- H8Zn3P2O12 [P21/c]: HSE06 calculated band gap 5.97 eV
- EuZnIn [Imm2]: PBEsol magnetic moment per atom 2.33 μB per atom [experimental value: EuZnIn (alloy, Imma): saturation moment per atom 2.333 μB (in a saturating field, 5 K, magnetisation)]
- Cs2RbAuF6 [Fm-3m]: PBEsol atomic volume 21.1 Å³/atom
- PbHg3S2Se2 [Fmm2]: r²SCAN atomic volume 29.9 Å³/atom
- C4H12F4O2Se2Sn2 [P-1], +2.4% uniaxial strain along [100], other dimensions held: HSE06+D3 calculated band gap 4.74 eV
- ZrPdSi [Pnma], +4.5% biaxial strain in the (001) plane: r²SCAN calculated band gap 0.00 eV
- Pd4In3 [R-3], +0.75% uniaxial strain along [1-100]: r²SCAN+D3(BJ)-ATM calculated band gap 0.00 eV
- RbOsOBr4 [C2/m], on the lattice of KOsOBr4: LDA (remark: doubtful: the average over energy may be far from the value at the Fermi level itself, and can even change the other way) density of states within about 0.2 eV of the Fermi energy 0.943 states/eV per atom